We ran DFT (PBE) on the (112̄0) face of trigonal ordered In₀.₅Ga₀.₅Sb (P3m1, trigonal) (4.5 Å thick film) and found that its IP is 5.01 eV.
As measured, the (110) surface of AlSb (F-43m) has an ionisation energy of 5.22 eV ((110) face). When the (110) face of cubic AlSb (F4̄3m, cubic) (19.5 Å thick film) is calculated with DFT (r2SCAN), the IP is 5.06 eV.
When the (100) face of β-LiGaO₂ (8.1 Å thick film) is calculated with DFT (LDA), the IP is 6.00 eV.
We ran hybrid DFT (HSE06) on the (101̄0) face of wurtzite AlP (13.4 Å thick film) and found that its IP is 6.17 eV.
We ran HSE06@PBE on the (110) surface of MgSnP2 (I-42d) (8.4 Å film) and found that its IP is 5.90 eV.
We ran DFT (LDA) on the (111) face of vacancy-ordered double perovskite Rb₂TiCl₆ (22.8 Å thick film) and found that its IP is 6.79 eV.
When an ultrathin sheet of trigonal BiSbI₆ (P312, trigonal) (1-layer-thick film) is calculated with PBE0@PBE, the IP is 6.99 eV.
When the (112̄0) face of 2H-CuInO₂ (8.4 Å thick film) is calculated with r²SCAN+D4, the IP is 4.63 eV.
When the (110) surface of ZnS (F-43m) is measured, the ionisation energy is 7.5 eV ((110) face, photoemission). We ran DFT (LDA) on the (110) face of sphalerite (ZnS) (9.5 Å thick film) and found that its IP is 6.27 eV.
We ran r²SCAN+D3(BJ) on an ultrathin sheet of monoclinic BiSbS₃ (Cm, monoclinic) (1-layer-thick film) (remark: doubtful) and found that its IP is 6.46 eV.
We ran DFT (PBE) on the (110) face of zinc-blende SnC (F4̄3m, cubic) (slab thickness 5.4 Å, H-passivated) and found that its IP is 4.74 eV.
When an ultrathin sheet of monoclinic Mo₃S₄Se₂ (Cm, monoclinic) (2-layer) is calculated with r²SCAN+D3(BJ)-ATM (remark: doubtful), the IP is 5.94 eV.
When a sheet of BN (P-6m2) (1 layer) is calculated with DFT (LDA), the IP is 6.09 eV.
We ran DFT (PBE) on the (100) face of orthorhombic ordered Hg₀.₈Zn₀.₂Te (Imm2, orthorhombic) (9.0 Å thick film) and found that its IP is 4.83 eV.
When a (010)-oriented film of InGaAlAs₃ (~10 Å thick ({100} of the parent tetragonal lattice), outermost As replaced by P) is calculated with PBE+D3, the IP is 5.10 eV.
When the (112̄0) face of hexagonal ordered CaCl₁.₅Br₀.₅ (P6̄m2, hexagonal) (7.1 Å thick film) is calculated with revPBE+D3(BJ), the IP is 6.22 eV.
In the lab, SiO2 (amorphous) shows an ionisation energy of 9.4 eV. We ran DFT (r2SCAN) on the (0001) face of α-quartz SiO₂ (P3₂21, trigonal) (10.9 Å thick film) and found that its IP is 8.69 eV.
In experiments on CsCl (Pm-3m), the ionisation energy is 7.71 eV (photoelectric threshold). When the (001) face of rock-salt CsCl (Fm3̄m, cubic) (3.4 Å thick film) is calculated with PBE+D3, the IP is 5.15 eV.
We ran hybrid DFT (HSE06) on a sheet of Sc2SeTe2 (remark: doubtful) and found that its IP is 5.71 eV.
We ran DFT (LDA) on an ultrathin sheet of rhombohedral ordered In₀.₅Ga₀.₅S (R3m, rhombohedral) (2-layer) (remark: doubtful) and found that its IP is 6.43 eV.
When the (11-20) surface of AuAlO2 (R-3m) (4.3 Å film) is calculated with DFT (PBEsol), the IP is 4.79 eV.
When the (11-20) surface of Al2PSb (R3m) (4.1 Å film) is calculated with DFT (PBE), the IP is 5.53 eV.
When the (0001) face of rhombohedral ordered Sn₀.₅Ge₀.₅ (R3̄m, rhombohedral) (slab thickness 7.1 Å, H-passivated) is calculated with DFT (LDA), the IP is 4.70 eV.
When the (112̄0) face of trigonal ordered Ga₀.₂₅Al₀.₇₅N (P3m1, trigonal) (6.3 Å thick film) is calculated with PBE+D3, the IP is 5.88 eV.
When the (110) face of half-Heusler HfNiSi (4.0 Å thick film) is calculated with DFT (PBEsol), the IP is 3.98 eV.
We ran PW91 on the (100) surface of AlB2N3 (I-4m2) (4.1 Å film) and found that its IP is 5.26 eV.
We ran r²SCAN+D3(BJ) on the (11-20) surface of In2AlP2As (P3m1) (4.2 Å film) and found that its IP is 5.75 eV.
We ran r²SCAN+D3(BJ) on a sheet of In4TeSe2S (Cm) (2 layers) (remark: doubtful) and found that its IP is 5.58 eV.
We ran DFT (PBE) on the (100) face of tetragonal BaCdSbF (P4/nmm, tetragonal) (9.3 Å thick film) and found that its IP is 3.17 eV.
We ran PW91 on the (001) face of hübnerite (MnWO₄) (5.0 Å thick film) and found that its IP is 5.76 eV.
When an ultrathin sheet of rhombohedral B₂O₃ (R3̄c, rhombohedral) (2-layer) is calculated with r²SCAN+rVV10, the IP is 7.50 eV.
When an ultrathin sheet of orthorhombic PbSe (Cmcm, orthorhombic) (2-layer) is calculated with WC, the IP is 4.46 eV.